ordered Hf0.5Zr0.25Ti0.25O2 in #10, uniaxial [001] strain of +1.5%, laterally clamped | DFT-PBEsol | hole effective mass (harmonic mean over directions): 2.083 m₀ | energy difference ΔE with respect to the unstrained lattice: 2.053 meV per atom | uniaxial tensile stress (negative in compression): 4.083 GPa
ordered In0.5Ga0.5P0.75As0.25 in #160, [0001] axis strained uniaxially by -1.5% | rSCAN | conduction-band effective mass: 0.15 m₀
α-elemental tin in #227 | DFT-PBEsol (remark: doubtful: two programs disagree under PBEsol) | Poisson's ratio (Hill): 0.276 [experiment: Sn (I41/amd): Poisson's ratio = 0.36]
Zr5CN4 in #12, biaxially strained by +3% in the (001) plane | DFT-PBEsol | unit-cell edge length a: 11.06 Å | unit cell dimension b: 3.335 Å | c: 7.862 Å | density ρ: 6.946 g/cm3 | avg. NN distance rNN: 2.275 Å | distance from zirconium to the closest atom in its first coordination shell: 2.263 Å